Calculated properties

scheelite-type KRuO4 by r2SCAN meta-GGA -> V/N 16.8 Å³ per atom [measured: volume = 17.03 Å³/atom (diffraction)]
HfCl4 in C2/c by r²SCAN+rVV10 -> V/N 26.8 Å³ per atom [measured: HfCl4 (P2/c): volume = 27.35 Å³/atom (diffraction)]
Mn4O(PO4)2 in P2_1/c by r²SCAN+U -> V/N 11.9 Å³ per atom
Ta6Mo5Pt in Immm by r2SCAN meta-GGA -> V/N 16.6 Å³ per atom
Pt12ZnSn3 in P4/mmm by r2SCAN meta-GGA -> V/N 15.9 Å³ per atom
LaMnGe3 in I4mm by r2SCAN meta-GGA -> V/N 20.2 Å³ per atom
SrCaY2Te4 in P2/m by r²SCAN+rVV10 -> V/N 31.2 Å³ per atom
Rb3AgCo2Cl8 in P-3m1 by r²SCAN+U+rVV10 -> V/N 28.4 Å³ per atom
Rb3Ag3MgBr8 in R-3m by r²SCAN+rVV10 -> V/N 31.5 Å³ per atom
HfTiP in Pnma by r2SCAN meta-GGA -> V/N 16.1 Å³ per atom
BaAuN in C2/m by r²SCAN+rVV10 -> V/N 23.8 Å³ per atom
SrCrTeO6 in P312 by r2SCAN meta-GGA -> V/N 13.6 Å³ per atom
AsTe2 in P21 by r²SCAN+rVV10 -> V/N 31.0 Å³ per atom
ZrSiAs in P4/nmm by r2SCAN meta-GGA -> V/N 18.2 Å³ per atom
Y2TaRh4Ge3 in P-4m2 by r2SCAN meta-GGA -> V/N 17.9 Å³ per atom
Cs2MoO2F4 in Cmc2_1 by r2SCAN meta-GGA -> V/N 19.0 Å³ per atom